Within r2SCAN, at 300 K with vibrations, TaCo3 in P63/mmc is found to have an equilibrium volume at 300 K (r2SCAN + phonons) of 12.05 Å³ per atom. In experiments on TaCo3 (Pm-3m), the volume is 12.36 Å³/atom (diffraction). monoclinic TiMo3B8 in P21/m was studied in r2SCAN, at 300 K with vibrations, where its equilibrium volume at 300 K (r2SCAN + phonons) equals 8.95 Å³ per atom.